Relaxed structures from a DFT study of Co on Ga's site in Ga2O3 (C2/m)

They can include metastable forms and reference structures, such as a clean host or a free molecule. Learned potentials proposed many of the starting structures, and made any amorphous part.

A periodic cell (CoGa31O48, charge -1, atomic moments summing to 2.9 μB), relaxed in r2SCAN:
80
Lattice="7.5168 1.5199 -5.6385 -6.1282 7.5993 -0.0024 4.7396 7.5993 5.6432" pbc="T T T"
O 3.409 6.048 -5.293
Ga 5.326 3.037 -4.596
Ga 5.312 6.091 -4.589
O 7.235 3.038 -4.256
O 1.102 7.602 -4.265
Ga 8.232 4.56 -3.968
Ga 2.096 6.081 -3.975
Ga 2.128 9.119 -3.99
O 4.964 1.519 -3.441
O 4.958 4.544 -3.436
O 4.878 7.516 -3.403
O 2.552 3.044 -2.214
O 2.544 6.074 -2.197
O 8.704 7.595 -2.194
O 2.558 9.114 -2.201
O 2.559 12.165 -2.192
Ga 5.432 4.561 -1.663
Ga -0.715 6.073 -1.655
Ga 5.415 7.589 -1.68
Ga -0.709 9.129 -1.66
Ga 5.417 10.636 -1.686
O 0.299 4.557 -1.383
O 6.43 6.077 -1.353
O 0.285 7.6 -1.376
O 6.416 9.113 -1.371
O 0.309 10.644 -1.379
O 6.426 12.149 -1.364
Ga 2.22 1.513 -1.037
Ga 2.203 4.556 -1.042
Ga 8.335 6.081 -1.036
Ga 2.195 7.596 -1.042
Ga 8.33 9.118 -1.047
Ga 2.211 10.636 -1.047
O 4.096 4.578 -0.359
O -2.048 5.981 -0.386
O 10.229 9.114 -0.353
O -2.046 9.215 -0.392
O 4.101 13.678 -0.354
O 4.09 7.602 -0.347
O 4.096 10.639 -0.347
O 2.02 3.063 0.343
O -4.147 7.596 0.283
O 2.038 6.081 0.355
O 8.172 7.599 0.357
O 2.041 9.126 0.355
O 8.166 10.625 0.357
O 2.041 12.159 0.361
Ga 3.928 6.083 1.04
Co -2.208 7.596 1.038
Ga 3.928 9.121 1.043
Ga -2.209 10.625 1.04
Ga 3.929 12.158 1.046
Ga 3.935 15.199 1.047
O -0.29 4.556 1.39
O 5.838 6.083 1.375
O -0.261 7.6 1.395
O 5.836 9.117 1.374
O -0.291 10.64 1.376
O 5.833 12.161 1.374
Ga 0.7 6.083 1.668
Ga 6.837 7.601 1.665
Ga 0.702 9.115 1.665
Ga 6.828 10.641 1.66
Ga 0.701 12.158 1.664
O 3.569 4.57 2.197
O 3.571 7.602 2.206
O -2.641 9.198 2.23
O 3.571 10.639 2.207
O 3.578 13.679 2.201
O 1.186 9.12 3.443
O 1.167 12.147 3.432
O 1.199 15.194 3.423
Ga 4.05 7.591 3.98
Ga 4.042 10.636 3.984
Ga -2.086 12.145 3.967
O -1.089 13.665 4.246
O 5.041 9.117 4.251
Ga 0.815 10.635 4.601
Ga 0.828 13.677 4.607
O 2.709 10.617 5.29

A periodic cell (CoGa31O48, charge +1, atomic moments summing to 1 μB), relaxed in r2SCAN:
80
Lattice="7.5168 1.5199 -5.6385 -6.1282 7.5993 -0.0024 4.7396 7.5993 5.6432" pbc="T T T"
O 3.427 6.083 -5.292
Ga 5.314 3.037 -4.596
Ga 5.305 6.065 -4.61
O 7.23 3.025 -4.267
O 1.102 7.609 -4.264
Ga 8.209 4.557 -3.975
Ga 2.084 6.078 -3.982
Ga 2.11 9.116 -3.956
O 4.971 7.679 -3.487
O 4.944 1.516 -3.432
O 4.948 4.567 -3.439
O 2.582 3.035 -2.196
O 2.581 6.083 -2.209
O 8.672 7.606 -2.216
O 2.574 9.119 -2.189
O 2.567 12.152 -2.206
Ga 5.413 4.559 -1.661
Ga -0.69 6.079 -1.665
Ga 5.423 7.616 -1.666
Ga -0.698 9.104 -1.668
Ga 5.415 10.608 -1.666
O 0.294 4.556 -1.364
O 6.409 6.087 -1.405
O 6.434 9.114 -1.388
O 0.278 10.633 -1.368
O 6.411 12.135 -1.405
O 0.298 7.594 -1.345
Ga 2.201 1.525 -1.05
Ga 2.206 4.563 -1.044
Ga 8.328 6.081 -1.045
Ga 2.211 7.595 -1.04
Ga 8.336 9.114 -1.031
Ga 2.193 10.638 -1.036
O 4.092 7.596 -0.357
O 10.218 9.115 -0.35
O 4.085 10.627 -0.358
O 4.089 13.679 -0.35
O 4.083 4.553 -0.347
O -2.03 6.129 -0.315
O -2.03 9.061 -0.311
O 2.029 12.154 0.35
O 2.04 3.025 0.36
O 2.021 6.086 0.36
O -4.008 7.595 0.397
O 8.159 7.593 0.355
O 2.018 9.103 0.363
O 8.165 10.64 0.353
Co -2.19 7.594 0.988
Ga -2.212 10.642 1.044
Ga 3.922 12.155 1.045
Ga 3.923 15.197 1.042
Ga 3.921 6.074 1.058
Ga 3.923 9.115 1.055
O -0.387 7.594 1.346
O -0.314 4.553 1.367
O 5.831 6.074 1.382
O 5.836 9.119 1.377
O -0.313 10.642 1.377
O 5.834 12.156 1.374
Ga 0.682 6.066 1.656
Ga 6.827 7.597 1.671
Ga 0.678 9.125 1.656
Ga 6.835 10.637 1.667
Ga 0.703 12.157 1.665
O 3.553 4.544 2.212
O 3.571 7.593 2.207
O -2.544 9.025 2.153
O 3.569 10.636 2.205
O 3.568 13.68 2.211
O 1.159 9.098 3.42
O 1.191 12.151 3.442
O 1.17 15.193 3.454
Ga 4.036 7.59 3.98
Ga 4.045 10.628 3.977
Ga -2.094 12.149 3.983
O 5.041 9.105 4.286
O -1.091 13.671 4.283
Ga 0.809 10.62 4.589
Ga 0.81 13.663 4.586
O 2.702 10.637 5.278

A periodic cell (CoGa31O48, charge +1, atomic moments summing to 2.9 μB), relaxed in r2SCAN:
80
Lattice="7.5168 1.5199 -5.6385 -6.1282 7.5993 -0.0024 4.7396 7.5993 5.6432" pbc="T T T"
O 3.427 6.102 -5.279
Ga 5.302 3.043 -4.59
Ga 5.318 6.067 -4.617
O 7.203 3.045 -4.258
O 1.074 7.596 -4.256
Ga 8.205 4.561 -3.976
Ga 2.075 6.078 -3.982
Ga 2.067 9.119 -3.982
O 5.013 7.695 -3.478
O 4.932 1.521 -3.428
O 4.944 4.581 -3.438
O 2.575 3.025 -2.184
O 2.588 6.082 -2.215
O 8.705 7.599 -2.2
O 2.576 9.12 -2.216
O 2.574 12.15 -2.209
Ga 5.424 4.555 -1.667
Ga -0.697 6.083 -1.664
Ga -0.703 9.102 -1.667
Ga 5.438 7.614 -1.644
Ga 5.434 10.618 -1.64
O 0.292 4.56 -1.367
O 6.42 6.085 -1.413
O 0.3 7.594 -1.36
O 6.448 9.117 -1.392
O 0.281 10.628 -1.37
O 6.413 12.15 -1.402
Ga 2.214 7.598 -1.057
Ga 2.171 1.508 -1.033
Ga 2.208 4.561 -1.049
Ga 8.332 6.078 -1.04
Ga 8.347 9.122 -1.033
Ga 2.198 10.633 -1.047
O 4.095 4.545 -0.355
O 4.098 7.599 -0.363
O 4.092 10.632 -0.362
O -2.031 6.129 -0.31
O -2.029 9.064 -0.305
O 10.216 9.122 -0.339
O 4.086 13.671 -0.344
O 2.048 6.072 0.341
O -4.117 7.598 0.343
O 2.043 9.114 0.341
O 2.025 12.154 0.347
O 2.043 3.014 0.368
O 8.157 7.597 0.356
O 8.161 10.651 0.358
Ga 3.929 6.075 1.047
Co -2.156 7.598 1.019
Ga 3.928 9.119 1.049
Ga -2.195 10.649 1.025
Ga 3.917 12.155 1.045
Ga 3.91 15.195 1.05
O -0.268 7.596 1.349
O -0.299 4.571 1.374
O 5.833 6.077 1.37
O 5.836 9.121 1.37
O -0.297 10.633 1.387
O 5.83 12.152 1.378
Ga 0.737 6.066 1.665
Ga 6.829 7.599 1.674
Ga 0.731 9.13 1.662
Ga 6.835 10.636 1.68
Ga 0.705 12.161 1.672
O 3.554 4.539 2.199
O 3.554 7.594 2.195
O -2.502 9.02 2.164
O 3.55 10.638 2.198
O 3.549 13.674 2.215
O 1.183 9.118 3.436
O 1.175 15.198 3.448
O 1.179 12.171 3.453
Ga 4.016 7.598 3.974
Ga 4.028 10.641 3.969
Ga -2.112 12.154 3.974
O 5.016 9.117 4.263
O -1.117 13.675 4.26
Ga 0.809 10.638 4.594
Ga 0.781 13.688 4.604
O 2.699 10.656 5.284

A periodic cell (CoGa63O96), relaxed in r2SCAN with forces of up to 0.11 eV/Å left:
160
Lattice="0 -12.1589 0 10.8679 0 5.6456 -2.7772 -6.0795 11.2817" pbc="T T T"
O -0.285 -10.647 1.374
O -0.299 -7.598 1.373
O -0.299 -4.555 1.374
O -0.285 -1.506 1.375
Ga 0.737 -12.155 1.674
Ga 0.7 -9.118 1.659
Ga 0.698 -6.076 1.66
Ga 0.701 -3.034 1.659
O 3.563 -10.694 2.158
O 3.559 -7.608 2.206
O 3.558 -4.552 2.206
O 3.56 -1.468 2.16
O 1.179 -12.159 3.448
O 1.179 -9.121 3.433
O 1.174 -6.08 3.434
O 1.18 -3.038 3.433
Ga 4.028 -10.661 3.943
Ga 4.029 -1.501 3.942
Ga 4.035 -7.606 3.981
Ga 4.035 -4.559 3.981
O 5.024 -9.134 4.249
O 5.022 -3.028 4.249
O 5.033 -12.16 4.28
O 5.031 -6.082 4.265
Ga 0.816 -13.68 4.599
Ga 6.941 -12.159 4.596
Ga 0.815 -10.639 4.598
Ga 6.938 -9.126 4.594
Ga 0.817 -7.599 4.593
Ga 6.941 -6.079 4.598
Ga 0.817 -4.56 4.594
Ga 6.936 -3.031 4.595
O 2.705 -13.68 5.276
O 8.831 -12.16 5.289
O 2.705 -10.636 5.276
O 8.831 -9.123 5.291
O 2.701 -7.598 5.291
O 8.83 -6.08 5.291
O 2.701 -4.562 5.291
O 8.831 -3.037 5.29
O 0.647 -12.159 5.999
O 6.778 -10.638 5.997
O 0.647 -9.119 5.994
O 6.77 -7.602 5.994
O 0.645 -6.08 5.994
O 6.769 -4.556 5.994
O 0.648 -3.041 5.995
O 6.779 -1.519 5.997
Ga 2.54 -12.158 6.677
Ga 8.668 -10.644 6.689
Ga 2.538 -9.119 6.684
Ga 8.658 -7.601 6.688
Ga 2.532 -6.079 6.691
Ga 8.658 -4.557 6.688
Ga 2.538 -3.039 6.684
Ga 8.668 -1.517 6.69
O -1.685 -13.678 7.02
O 4.443 -12.155 7.022
O -1.685 -10.635 7.019
O 4.445 -9.114 7.017
O -1.69 -7.598 7.017
O 4.442 -6.077 7.02
O -1.689 -4.555 7.018
O 4.445 -3.038 7.017
Ga -0.686 -15.197 7.305
Ga 5.441 -13.674 7.301
Ga -0.687 -12.156 7.305
Ga 5.441 -10.636 7.301
Ga -0.686 -9.114 7.305
Ga 5.44 -7.595 7.308
Ga -0.692 -6.077 7.301
Ga 5.44 -4.557 7.309
O 2.176 -13.678 7.84
O 2.176 -10.64 7.84
O 8.307 -9.122 7.848
O 8.301 -6.08 7.849
O 8.307 -3.038 7.849
O 8.303 -12.16 7.851
O 2.174 -7.6 7.851
O 2.174 -4.559 7.852
O -0.204 -15.205 9.081
O 5.911 -13.681 9.079
O -0.212 -12.159 9.079
O 5.911 -10.636 9.079
O -0.203 -9.115 9.08
O 5.916 -7.601 9.082
O -0.218 -6.08 9.075
O 5.916 -4.559 9.083
Ga 2.647 -13.681 9.615
Ga 8.778 -12.163 9.623
Ga 2.647 -10.643 9.615
Ga 8.773 -9.123 9.625
Ga 2.649 -7.594 9.626
Ga 8.774 -6.083 9.624
Ga 2.649 -4.571 9.627
Ga 8.773 -3.044 9.626
O 3.638 -15.205 9.91
O 9.775 -13.684 9.913
O 3.645 -12.162 9.908
O 9.774 -10.64 9.913
O 3.638 -9.118 9.91
O 9.774 -7.603 9.911
O 3.652 -6.082 9.907
O 9.774 -4.563 9.911
Ga -0.569 -16.724 10.238
Ga 5.55 -15.2 10.242
Ga -0.57 -13.68 10.238
Ga 5.556 -12.159 10.237
Ga -0.57 -10.639 10.238
Ga 5.55 -9.118 10.242
Ga -0.569 -7.597 10.238
Ga 5.556 -6.08 10.241
O 7.438 -15.202 10.935
O 1.316 -13.685 10.928
O 7.444 -12.159 10.933
O 1.316 -10.632 10.928
O 7.438 -9.117 10.935
O 1.316 -7.563 10.949
O 7.44 -6.08 10.936
O 1.315 -16.76 10.95
O -0.741 -15.202 11.632
O 5.384 -13.678 11.638
O -0.741 -12.159 11.636
O 5.383 -10.64 11.638
O -0.741 -9.116 11.631
O 5.374 -7.596 11.643
O 5.375 -4.564 11.642
O -0.699 -6.08 11.651
Co 1.131 -6.083 12.243
Ga 1.143 -15.214 12.33
Ga 7.271 -13.678 12.333
Ga 1.144 -12.159 12.33
Ga 7.271 -10.639 12.332
Ga 1.142 -9.104 12.33
Ga 7.264 -7.6 12.337
Ga 7.264 -4.559 12.337
O 3.048 -15.196 12.656
O 3.052 -12.157 12.66
O 3.047 -9.118 12.655
O 3 -6.078 12.66
Ga 4.021 -16.73 12.943
Ga 4.049 -13.68 12.946
Ga 4.048 -10.634 12.947
Ga 4.021 -7.584 12.943
O 6.915 -15.197 13.495
O 6.913 -12.159 13.492
O 6.915 -9.122 13.494
O 6.915 -6.08 13.494
O 4.522 -16.723 14.713
O 4.52 -13.68 14.722
O 4.52 -10.636 14.722
O 4.522 -7.595 14.713
Ga 7.39 -15.204 15.267
Ga 7.389 -12.163 15.265
Ga 7.39 -9.122 15.267
Ga 7.389 -6.084 15.265
O 8.391 -16.725 15.558
O 8.389 -13.683 15.552
O 8.389 -10.643 15.551
O 8.391 -7.601 15.557

A periodic cell (CoGa63O96, charge +2), relaxed in r2SCAN:
160
Lattice="0 -12.1589 0 10.8679 0 5.6456 -2.7772 -6.0795 11.2817" pbc="T T T"
O -0.282 -10.649 1.373
O -0.297 -7.598 1.37
O -0.297 -4.554 1.371
O -0.282 -1.504 1.373
Ga 0.724 -12.155 1.682
Ga 0.696 -9.115 1.664
Ga 0.698 -6.075 1.664
Ga 0.698 -3.037 1.665
O 3.581 -10.729 2.164
O 3.553 -7.612 2.213
O 3.552 -4.546 2.212
O 3.579 -1.429 2.165
O 1.193 -9.127 3.435
O 1.178 -6.081 3.438
O 1.194 -3.033 3.436
O 1.188 -12.16 3.451
Ga 4.024 -10.655 3.977
Ga 4.031 -7.603 3.99
Ga 4.029 -4.561 3.987
Ga 4.024 -1.507 3.977
O 5.044 -12.161 4.242
O 5.02 -9.138 4.242
O 5.018 -3.025 4.244
O 5.027 -6.081 4.275
Ga 0.812 -13.687 4.61
Ga 6.957 -12.159 4.601
Ga 0.811 -10.634 4.61
Ga 6.939 -9.123 4.594
Ga 0.819 -7.601 4.6
Ga 6.941 -6.08 4.599
Ga 0.819 -4.56 4.599
Ga 6.938 -3.037 4.594
O 2.703 -13.675 5.284
O 8.832 -12.16 5.289
O 2.702 -10.643 5.283
O 8.827 -9.126 5.288
O 2.702 -7.598 5.301
O 8.828 -6.079 5.292
O 2.701 -4.561 5.3
O 8.827 -3.033 5.288
O 0.643 -12.16 5.995
O 6.773 -10.642 5.986
O 0.652 -9.121 5.998
O 6.769 -7.604 5.993
O 0.646 -6.08 6.001
O 6.769 -4.555 5.993
O 0.652 -3.04 5.999
O 6.773 -1.518 5.986
Ga 2.529 -12.158 6.686
Ga 8.666 -10.64 6.688
Ga 2.535 -9.114 6.693
Ga 8.657 -7.6 6.69
Ga 2.527 -6.08 6.694
Ga 8.657 -4.558 6.689
Ga 2.535 -3.045 6.692
Ga 8.666 -1.518 6.688
O -1.685 -13.68 7.019
O 4.448 -12.157 6.987
O -1.685 -10.631 7.018
O 4.442 -9.117 7.012
O -1.683 -7.595 7.027
O 4.436 -6.077 7.035
O -1.683 -4.556 7.027
O 4.443 -3.038 7.012
Ga -0.68 -15.196 7.311
Ga 5.444 -13.678 7.302
Ga -0.693 -12.155 7.304
Ga 5.444 -10.633 7.303
Ga -0.682 -9.114 7.309
Ga 5.44 -7.597 7.307
Ga -0.685 -6.075 7.311
Ga 5.441 -4.556 7.306
O 2.179 -13.678 7.844
O 8.303 -12.16 7.846
O 2.179 -10.641 7.845
O 8.306 -9.124 7.848
O 8.306 -3.035 7.849
O 2.171 -7.596 7.864
O 8.302 -6.079 7.852
O 2.17 -4.564 7.864
O -0.187 -15.205 9.087
O 5.906 -13.68 9.079
O -0.207 -12.159 9.077
O 5.907 -10.64 9.079
O -0.188 -9.113 9.086
O 5.905 -7.601 9.085
O -0.213 -6.079 9.097
O 5.906 -4.559 9.085
Ga 2.647 -13.683 9.622
Ga 8.768 -12.163 9.624
Ga 2.648 -10.643 9.621
Ga 8.77 -9.122 9.626
Ga 2.653 -7.597 9.629
Ga 8.784 -6.084 9.627
Ga 2.651 -4.569 9.629
Ga 8.771 -3.046 9.627
O 3.633 -15.207 9.925
O 9.775 -13.681 9.913
O 3.643 -12.163 9.91
O 9.775 -10.644 9.912
O 3.634 -9.118 9.925
O 9.779 -7.607 9.916
O 9.779 -4.56 9.915
O 3.647 -6.082 9.962
Ga -0.573 -16.712 10.236
Ga 5.55 -15.197 10.243
Ga -0.569 -13.677 10.237
Ga 5.553 -12.16 10.242
Ga -0.568 -10.642 10.237
Ga 5.551 -9.123 10.243
Ga -0.571 -7.608 10.235
Ga 5.574 -6.081 10.242
O 7.434 -15.204 10.937
O 1.313 -13.687 10.934
O 7.439 -12.16 10.937
O 1.314 -10.629 10.934
O 7.435 -9.115 10.937
O 7.447 -6.08 10.938
O 1.322 -16.774 10.979
O 1.324 -7.544 10.979
O -0.733 -15.214 11.644
O 5.379 -13.682 11.641
O -0.74 -12.159 11.637
O 5.38 -10.638 11.641
O -0.733 -9.103 11.644
O 5.371 -7.589 11.646
O 5.371 -4.571 11.646
O -0.662 -6.079 11.679
Ga 1.139 -15.193 12.323
Ga 7.268 -13.681 12.337
Ga 1.136 -12.157 12.335
Ga 7.269 -10.636 12.337
Ga 1.14 -9.123 12.323
Ga 7.271 -7.599 12.338
Co 1.152 -6.079 12.274
Ga 7.272 -4.56 12.338
O 2.968 -6.077 12.633
O 3.034 -15.196 12.661
O 3.041 -12.156 12.658
O 3.034 -9.116 12.662
Ga 4.036 -16.704 12.938
Ga 4.044 -13.673 12.946
Ga 4.044 -10.637 12.946
Ga 4.036 -7.607 12.938
O 6.912 -15.202 13.497
O 6.914 -12.159 13.496
O 6.913 -9.116 13.498
O 6.916 -6.079 13.496
O 4.508 -16.731 14.704
O 4.514 -13.682 14.72
O 4.514 -10.636 14.719
O 4.506 -7.587 14.704
Ga 7.391 -15.206 15.269
Ga 7.391 -12.163 15.27
Ga 7.392 -9.121 15.27
Ga 7.392 -6.084 15.266
O 8.395 -16.727 15.572
O 8.393 -13.685 15.558
O 8.394 -10.64 15.559
O 8.396 -7.599 15.571

A periodic cell (CoGa63O96, charge -1, atomic moments summing to 2.9 μB), relaxed in r2SCAN:
160
Lattice="0 -12.1589 0 10.8679 0 5.6456 -2.7772 -6.0795 11.2817" pbc="T T T"
O -0.296 -10.642 1.385
O -0.304 -7.598 1.382
O -0.305 -4.559 1.382
O -0.297 -1.517 1.385
Ga 0.733 -12.159 1.649
Ga 0.704 -9.12 1.663
Ga 0.697 -6.078 1.661
Ga 0.703 -3.037 1.663
O 3.481 -10.558 2.236
O 3.562 -7.587 2.201
O 3.562 -4.576 2.201
O 3.48 -1.606 2.237
O 1.163 -12.161 3.438
O 1.151 -9.111 3.444
O 1.167 -6.08 3.436
O 1.151 -3.05 3.443
Ga 4.026 -10.638 3.958
Ga 4.037 -7.608 3.97
Ga 4.038 -4.561 3.971
Ga 4.025 -1.532 3.959
O 5.024 -12.164 4.27
O 5.039 -9.12 4.286
O 5.034 -6.084 4.269
O 5.039 -3.048 4.287
Ga 0.819 -13.681 4.592
Ga 6.937 -12.159 4.591
Ga 0.819 -10.639 4.592
Ga 6.943 -9.12 4.601
Ga 0.809 -7.598 4.596
Ga 6.939 -6.08 4.6
Ga 0.81 -4.563 4.596
Ga 6.943 -3.041 4.601
O 2.7 -13.68 5.296
O 8.833 -12.161 5.292
O 2.701 -10.64 5.295
O 8.833 -9.119 5.295
O 2.701 -7.601 5.283
O 8.826 -6.082 5.294
O 2.701 -4.559 5.283
O 8.832 -3.045 5.295
O 0.643 -12.159 5.995
O 6.778 -10.642 6.002
O 0.64 -9.117 5.996
O 6.773 -7.599 6.002
O 0.642 -6.079 5.991
O 6.773 -4.562 6.003
O 0.64 -3.042 5.996
O 6.777 -1.519 6.002
Ga 2.533 -12.158 6.688
Ga 8.669 -10.644 6.69
Ga 2.531 -9.121 6.686
Ga 8.66 -7.601 6.692
Ga 2.532 -6.079 6.687
Ga 8.659 -4.56 6.692
Ga 2.53 -3.037 6.687
Ga 8.667 -1.519 6.69
O -1.695 -13.672 7.007
O 4.442 -12.156 7.024
O -1.694 -10.64 7.007
O 4.441 -9.118 7.021
O -1.693 -7.596 7.003
O 4.442 -6.077 7.014
O -1.694 -4.558 7.003
O 4.441 -3.035 7.021
Ga -0.7 -15.194 7.299
Ga 5.44 -13.675 7.304
Ga -0.692 -12.156 7.302
Ga 5.441 -10.636 7.304
Ga -0.699 -9.117 7.299
Ga 5.435 -7.596 7.307
Ga -0.694 -6.076 7.301
Ga 5.435 -4.556 7.307
O 2.171 -13.678 7.849
O 2.172 -10.639 7.849
O 2.179 -7.6 7.839
O 2.18 -4.558 7.84
O 8.298 -12.161 7.851
O 8.3 -9.123 7.85
O 8.294 -6.081 7.85
O 8.3 -3.04 7.851
O -0.239 -15.191 9.066
O 5.92 -13.677 9.077
O -0.224 -12.16 9.074
O 5.919 -10.638 9.077
O -0.238 -9.13 9.066
O 5.914 -7.595 9.078
O -0.195 -6.081 9.057
O 5.913 -4.562 9.078
Ga 2.643 -13.681 9.625
Ga 8.78 -12.164 9.622
Ga 2.643 -10.64 9.625
Ga 8.777 -9.125 9.623
Ga 2.626 -7.609 9.626
Ga 8.763 -6.084 9.624
Ga 2.627 -4.553 9.628
Ga 8.777 -3.044 9.623
O 3.653 -15.196 9.896
O 9.772 -13.684 9.915
O 3.647 -12.16 9.904
O 9.772 -10.643 9.915
O 3.652 -9.124 9.896
O 9.765 -7.599 9.912
O 3.629 -6.081 9.9
O 9.765 -4.568 9.912
Ga -0.565 -16.727 10.243
Ga 5.552 -15.198 10.236
Ga -0.581 -13.681 10.238
Ga 5.552 -12.158 10.235
Ga -0.582 -10.64 10.238
Ga 5.551 -9.117 10.236
Ga -0.566 -7.595 10.244
Ga 5.535 -6.079 10.242
O 1.294 -16.623 10.898
O 7.44 -15.196 10.928
O 1.309 -13.664 10.926
O 7.44 -12.159 10.927
O 1.308 -10.657 10.926
O 7.44 -9.122 10.928
O 1.294 -7.697 10.898
O 7.431 -6.08 10.931
O -0.77 -15.174 11.621
O 5.384 -13.676 11.635
O -0.754 -12.16 11.633
O 5.384 -10.641 11.634
O -0.769 -9.148 11.621
O 5.387 -7.607 11.633
O -0.801 -6.082 11.565
O 5.387 -4.551 11.633
Ga 1.134 -15.214 12.329
Ga 7.267 -13.677 12.327
Ga 1.144 -12.16 12.322
Ga 7.267 -10.639 12.327
Ga 1.134 -9.107 12.33
Ga 7.265 -7.598 12.33
Co 1.138 -6.081 12.331
Ga 7.265 -4.559 12.33
O 3.058 -15.196 12.665
O 3.059 -12.158 12.659
O 3.058 -9.121 12.666
O 3.09 -6.079 12.677
Ga 4.05 -13.68 12.949
Ga 4.05 -10.636 12.948
Ga 4.049 -16.721 12.951
Ga 4.049 -7.595 12.951
O 6.908 -15.195 13.485
O 6.903 -12.159 13.484
O 6.907 -9.123 13.485
O 6.91 -6.08 13.489
O 4.537 -16.712 14.729
O 4.53 -13.677 14.724
O 4.531 -10.643 14.724
O 4.537 -7.608 14.73
Ga 7.385 -15.202 15.26
Ga 7.374 -12.164 15.258
Ga 7.384 -9.126 15.26
Ga 7.394 -6.085 15.265
O 8.381 -16.717 15.53
O 8.373 -13.678 15.544
O 8.372 -10.649 15.543
O 8.381 -7.61 15.531

A periodic cell (CoGa63O96, charge +1, atomic moments summing to 1 μB), relaxed in r2SCAN:
160
Lattice="0 -12.1589 0 10.8679 0 5.6456 -2.7772 -6.0795 11.2817" pbc="T T T"
O -0.278 -10.65 1.369
O -0.296 -7.598 1.373
O -0.296 -4.554 1.373
O -0.278 -1.504 1.37
Ga 0.725 -12.156 1.691
Ga 0.697 -9.116 1.665
Ga 0.698 -6.076 1.666
Ga 0.698 -3.036 1.665
O 3.587 -10.724 2.157
O 3.553 -7.611 2.211
O 3.553 -4.547 2.211
O 3.586 -1.434 2.158
O 1.196 -9.127 3.433
O 1.18 -6.08 3.439
O 1.196 -3.033 3.434
O 1.198 -12.159 3.453
Ga 4.031 -10.66 3.975
Ga 4.034 -7.603 3.987
Ga 4.033 -4.56 3.986
Ga 4.032 -1.5 3.975
O 5.046 -12.159 4.248
O 5.022 -9.137 4.238
O 5.021 -3.024 4.238
O 5.03 -6.081 4.268
Ga 0.814 -13.682 4.605
Ga 6.95 -12.16 4.606
Ga 0.812 -10.637 4.605
Ga 6.939 -9.124 4.595
Ga 0.821 -7.601 4.597
Ga 6.942 -6.08 4.598
Ga 0.82 -4.559 4.597
Ga 6.937 -3.035 4.595
O 2.706 -13.677 5.282
O 8.831 -12.16 5.289
O 2.706 -10.64 5.281
O 8.829 -9.127 5.288
O 2.705 -7.599 5.298
O 8.829 -6.08 5.291
O 2.705 -4.561 5.298
O 8.828 -3.033 5.288
O 0.646 -12.159 5.998
O 6.775 -10.64 5.991
O 0.651 -9.12 5.996
O 6.77 -7.604 5.993
O 0.648 -6.08 6.001
O 6.77 -4.555 5.993
O 0.651 -3.04 5.997
O 6.774 -1.52 5.991
Ga 2.533 -12.159 6.688
Ga 8.668 -10.642 6.691
Ga 2.536 -9.117 6.691
Ga 8.659 -7.6 6.691
Ga 2.532 -6.08 6.691
Ga 8.659 -4.558 6.691
Ga 2.537 -3.042 6.69
Ga 8.667 -1.519 6.691
O -1.684 -13.681 7.025
O 4.444 -12.156 7.006
O -1.684 -10.632 7.025
O 4.443 -9.116 7.016
O -1.683 -7.596 7.032
O 4.439 -6.077 7.032
O -1.683 -4.557 7.033
O 4.443 -3.039 7.016
Ga -0.681 -15.197 7.308
Ga 5.44 -13.676 7.305
Ga -0.69 -12.155 7.305
Ga 5.441 -10.636 7.305
Ga -0.681 -9.114 7.307
Ga 5.441 -7.596 7.307
Ga -0.683 -6.076 7.31
Ga 5.442 -4.556 7.308
O 2.176 -13.68 7.844
O 8.304 -12.16 7.848
O 2.176 -10.639 7.845
O 8.308 -9.124 7.848
O 8.308 -3.036 7.849
O 2.17 -7.597 7.86
O 8.302 -6.079 7.851
O 2.169 -4.563 7.86
O -0.188 -15.205 9.087
O 5.909 -13.682 9.081
O -0.206 -12.159 9.079
O 5.909 -10.638 9.081
O -0.188 -9.114 9.086
O 5.91 -7.602 9.085
O -0.214 -6.08 9.097
O 5.91 -4.558 9.085
Ga 2.648 -13.682 9.618
Ga 8.774 -12.163 9.625
Ga 2.649 -10.644 9.618
Ga 8.775 -9.123 9.626
Ga 2.662 -7.593 9.623
Ga 8.785 -6.084 9.625
Ga 2.661 -4.573 9.623
Ga 8.775 -3.044 9.627
O 3.634 -15.207 9.924
O 9.777 -13.682 9.91
O 3.644 -12.162 9.911
O 9.776 -10.643 9.91
O 3.635 -9.118 9.924
O 9.78 -7.606 9.914
O 3.652 -6.082 9.946
O 9.78 -4.56 9.914
Ga -0.575 -16.71 10.232
Ga 5.553 -15.198 10.242
Ga -0.571 -13.676 10.235
Ga 5.555 -12.161 10.24
Ga -0.569 -10.643 10.236
Ga 5.554 -9.123 10.242
Ga -0.572 -7.609 10.232
Ga 5.571 -6.08 10.238
O 7.438 -15.206 10.938
O 1.314 -13.687 10.932
O 7.441 -12.16 10.936
O 1.316 -10.63 10.933
O 7.438 -9.114 10.937
O 7.447 -6.081 10.938
O 1.325 -16.775 10.975
O 1.326 -7.543 10.977
O -0.732 -15.214 11.641
O 5.381 -13.683 11.642
O -0.739 -12.159 11.639
O 5.382 -10.637 11.642
O -0.731 -9.103 11.641
O 5.37 -7.589 11.647
O 5.37 -4.572 11.648
O -0.657 -6.079 11.681
Ga 1.142 -15.189 12.324
Ga 7.272 -13.681 12.337
Ga 1.139 -12.158 12.336
Ga 7.272 -10.638 12.337
Ga 1.144 -9.127 12.325
Ga 7.273 -7.599 12.339
Co 1.161 -6.079 12.274
Ga 7.273 -4.561 12.339
O 2.966 -6.078 12.633
O 3.037 -15.194 12.661
O 3.044 -12.157 12.662
O 3.038 -9.119 12.659
Ga 4.033 -16.705 12.94
Ga 4.047 -13.673 12.948
Ga 4.048 -10.64 12.948
Ga 4.034 -7.607 12.94
O 6.912 -15.203 13.497
O 6.913 -12.16 13.495
O 6.912 -9.116 13.498
O 6.913 -6.081 13.496
O 4.508 -16.732 14.705
O 4.517 -13.683 14.721
O 4.517 -10.634 14.721
O 4.508 -7.587 14.706
Ga 7.392 -15.206 15.269
Ga 7.392 -12.163 15.268
Ga 7.392 -9.122 15.269
Ga 7.389 -6.085 15.265
O 8.394 -16.729 15.569
O 8.393 -13.686 15.555
O 8.394 -10.64 15.556
O 8.395 -7.598 15.569
